Q: What does DFT (r2SCAN) give for the gadolinium bismuth oxide Gd5Bi3O12 (space group Im-3m) (remark: the magnetic order is undecided)?
A: The net spin moment is 0.35 Bohr magnetons per atom.

Task: estimate the DFT (r2SCAN) result for KVO2(OH)2 (space group Fdd2).
Answer: incompressibility 26 GPa

Task: estimate the hybrid DFT (HSE06) result for Zn4Be3Si3O12 (space group P-43n).
Answer: computed bandgap energy 4.55 eV

Task: estimate the DFT (r2SCAN) result for the terbium sulfide Tb2S3 (space group Pnma).
Answer: E_form -2.41 eV atom⁻¹

Q: What does DFT (r2SCAN) give for a Zr3AlGe2Si3(010) slab (space group Fdd2)?
A: The workfunction is 3.37 eV.

Task: estimate the DFT (r2SCAN) result for La5B4N9 (space group Pbcm).
Answer: E_form -1.57 eV atom⁻¹

As measured, SrWO4 (scheelite, I41/a) has a bulk modulus of 63 GPa (powder, ADXRD in diamond-anvil cell).
Q: What does r2SCAN+rVV10 give for the strontium tungsten oxide SrWO4 (space group P21/c)?
A: The incompressibility is 59 GPa.

Task: estimate the r2SCAN+rVV10 result for the (10-10) surface of K2Sc6Te9 (space group P-3m1).
Answer: ionization potential (IP) 4.11 eV